Calculated properties

compound, symmetry, case, method, remark, result, measured
AsAuGaP, P3m1, -, PBEsol, -, theoretical band gap 0.0 eV, -
wurtzite zinc sulfide, P6_3mc, [0001] axis strained uniaxially by -3%, PBE, -, volume 20 Å³/atom, unstrained ZnS (P63mc): volume = 19.81 Å³/atom (diffraction)
Al4AsP3, R3m, -, PET-OMAD-S (machine-learned potential), -, elastic constant C44 35.99 GPa; Poisson's ratio (Hill average) 0.278; Vickers hardness (empirical estimate) 6.202 GPa; longitudinal speed of sound in a polycrystal 7.012 km/s; transverse speed of sound in a polycrystal 3.886 km/s; elastic Debye temperature 466.8 K, -
Mg2Sb2Sr, P-3m1, -, GW (G0W0@PBE), -, theoretical smallest direct gap 2.204 eV, -
Cl3FNa4, Pm-3m, -, PBEsol, doubtful: the cell and its end members may not have kept one structure, energy of mixing from NaCl and NaF in the Fm-3m structure 79.68 meV/atom, -
Cu2NiZn, P4/mmm, -, LDA, -, volume 11 Å³/atom, volume = 12.01 Å³/atom (diffraction)
B2 HfOs, -, -, r2SCAN, -, electron-phonon coupling constant λ 0.071; electrons' mean free path at 300 K 79.61 nm, -
TiWMoAl5, P4/mmm, -, PBEsol, -, theoretical band gap 0.0 eV, -